Calculated properties

formula; symmetry; method; result; measured
La2InO2; I4/mmm; r²SCAN+rVV10; "calculated minimum direct energy gap 0.37 eV; calculated E_gap with SO coupling 0.16 eV"; -
clinopyroxene MgGeO3; C2/c; DFT-HSE06; calculated minimum direct energy gap 4.73 eV; MgGeO3 (Pbca): optical gap = 5.68 eV (polycrystal, 295 K, diffuse reflectance)